{"compound": "ordered Mg0.5Zn0.5O", "space_group": "Cm", "system": "-3% biaxial strain parallel to (001)", "method": "GGA-PBEsol", "atomic volume [Å3/atom]": 11.5}
{"compound": "ordered Ge2.5Si0.5N4", "space_group": "I-4", "method": "PET-OMat-S (machine-learned potential)", "remark": "without LO-TO splitting", "highest-frequency Γ mode without LO–TO splitting [cm⁻¹]": 841}
{"compound": "GdMn4Fe2Sn6", "space_group": "Cmm2", "method": "PBE+U", "net magnetization [μ_B/atom]": 0.51}
{"compound": "SnGeSi2O8", "space_group": "Cmmm", "method": "r²SCAN", "hole effective mass (harmonic mean over directions) [mₑ]": 1.353, "polycrystalline shear modulus in the Voigt-Reuss-Hill approximation [GPa]": 158.6, "VRH-averaged elastic modulus E [GPa]": 397.4}
{"compound": "Ba3ZrTi2O9", "space_group": "Amm2", "method": "rigid-ion Morse (force field)", "remark": "doubtful", "atomic volume [Å3/atom]": 13.5}
{"compound": "InBN2", "space_group": "Pmm2", "method": "r2SCAN+D3(BJ)", "theoretical band-gap energy [eV]": 0.16}
{"compound": "TaVO5", "space_group": "P2/m", "system": "at 10 GPa", "method": "GGA-PBEsol", "atomic volume [Å3/atom]": 11.4, "measured": "TaVO5 (Pnma) at ambient pressure: volume = 16.19 Å³/atom (diffraction)"}
{"compound": "ordered Hf0.4Zr0.6N", "space_group": "I4/mmm", "method": "PET-OMat-S (machine-learned potential)", "bulk modulus B0 [GPa]": 243}
{"compound": "8H-SiC", "system": "+1% biaxial strain parallel to (0001)", "method": "GGA-PBEsol", "theoretical band-gap energy [eV]": 1.62, "measured": "unstrained SiC (8-layer polytype, P63mc): band gap = 2.8 eV (optical)"}
{"compound": "AgPO2H2", "space_group": "C2/m", "method": "PBE+D3(BJ)", "atomic volume [Å3/atom]": 13.2}
{"compound": "SrZnF4", "space_group": "P4/mmm", "method": "DFT-LDA", "average electron effective mass [mₑ]": 0.47}
{"compound": "LuInTa2O8", "space_group": "P2", "system": "+1.5% biaxial strain parallel to (001)", "method": "r²SCAN", "atomic volume [Å3/atom]": 12.5}
{"compound": "Pd3Cu3Sn2", "space_group": "R-3m", "system": "constrained to the Ni3Cu3Sn2 lattice", "method": "GGA-PBE", "mean nearest-neighbour distance [Å]": 2.560, "mean distance between the palladium site and the 8 closest atoms [Å]": 2.649}
{"compound": "MgZn5O6", "space_group": "P31m", "system": "+1% biaxial strain in the (10-10) plane", "method": "GGA-PBE", "atomic volume [Å3/atom]": 12.4}
{"compound": "ordered PdSe1.5S0.5", "space_group": "P21", "method": "TPSS", "remark": "doubtful", "average DOS within approximately ±0.4 eV of the Fermi level [states/eV per atom]": 0.212}
{"compound": "AuScZr2O6", "space_group": "Pmm2", "method": "GGA-PBEsol", "average electron effective mass [mₑ]": 0.41}
{"compound": "Bi3Sb5", "space_group": "R3m", "method": "GGA-PBE", "atomic volume [Å3/atom]": 33.9}
{"compound": "LaPd2", "space_group": "P6/mmm", "system": "+2% equibiaxial strain in (0001), other strain components zero", "method": "PET-OMat-S (machine-learned potential)", "elastic strain energy [meV per atom]": 12.21, "average in-plane stress (σxx + σyy)/2 (tensile > 0) [GPa]": 4.071}
{"compound": "1T-HfSe2", "space_group": "P-3m1", "system": "+2.25% shear deformation between [11-20] and [0001]", "method": "PET-MAD-S 1.6+D3(BJ) (machine-learned potential)", "elastic strain energy [meV per atom]": 0.399, "shear stress [GPa]": 0.186}
{"compound": "GdNi4Cd2", "space_group": "I4/mcm", "method": "PBE+U", "formation energy from the elements [eV atom⁻¹]": -0.11}
{"compound": "AuCu3Sn4", "space_group": "C2/m", "method": "MACE-MPA-0 (machine-learned potential)", "bulk modulus B0 [GPa]": 71}
{"compound": "V2S5", "space_group": "Cmmm", "method": "GGA-PBEsol", "remark": "doubtful: it includes the strain energy of another functional's geometry", "formation energy from the elements [eV atom⁻¹]": -0.46}
{"compound": "Ca2ScSbO6", "space_group": "I4/m", "method": "CHGNet 0.3.0+D3(BJ) (machine-learned potential)", "remark": "without LO-TO splitting", "highest-frequency Γ mode without LO–TO splitting [cm⁻¹]": 794}
{"compound": "alpha-Ga2O3", "space_group": "R-3c", "method": "vdW-DF-cx", "theoretical lowest direct bandgap [eV]": 3.020, "measured": "smallest direct gap = 5.3 eV (α (corundum))"}
{"compound": "LaAuCdCu", "space_group": "F-43m", "method": "SevenNet-l3i5 (machine-learned potential)", "atomic volume [Å3/atom]": 22.2}
{"compound": "SnMgO2", "space_group": "P4mm", "method": "HSE06@PBE", "theoretical lowest direct bandgap [eV]": 2.915}
{"compound": "LaScO3", "space_group": "P3m1", "method": "GGA-PBE", "theoretical band-gap energy [eV]": 3.58, "measured": "LaScO3 (Pnma): band gap = 6.0 eV (onset of optical conductivity)"}
{"compound": "VRuO4", "space_group": "Cmmm", "system": "-1.2% uniaxial strain along [001]", "method": "GGA-PBE", "N(EF) [states/eV per atom]": 0.600, "elastic strain energy [meV per atom]": 1.030, "σ_uniaxial (tensile > 0) [GPa]": -3.043}
{"compound": "ordered GeS0.5Se0.5", "system": "two-dimensional (2D) nanosheet, biaxial strain ε∥ = +1%", "method": "GGA-PBEsol", "IP [eV]": 4.55}
{"compound": "ordered Mg0.5Cd0.5O", "space_group": "P4/nmm", "method": "rev-vdW-DF2", "formation energy from the elements [eV atom⁻¹]": -1.98}
{"compound": "SrBaTi2O6", "space_group": "P4/mmm", "system": "-1% biaxial strain parallel to (001)", "method": "r2SCAN+D3(BJ)", "average electron effective mass [mₑ]": 0.61}
{"compound": "ordered InSe0.5S0.5", "space_group": "P-6m2", "method": "PET-OMat-S+D3(BJ) (machine-learned potential)", "polycrystalline shear modulus in the Voigt-Reuss-Hill approximation [GPa]": 14.79, "VRH-averaged elastic modulus E [GPa]": 37.82, "elastic modulus C11 [GPa]": 73.36, "elastic modulus C12 [GPa]": 23.41, "elastic modulus C13 [GPa]": 12.39, "elastic modulus C33 [GPa]": 34.33}